DFT results

With HSE06@PBE, we obtain for layered perovskite rubidium lanthanum tantalate a calculated E_gap of 4.1 eV. When it is measured, the band gap is 3.88 eV (powder, diffuse reflectance).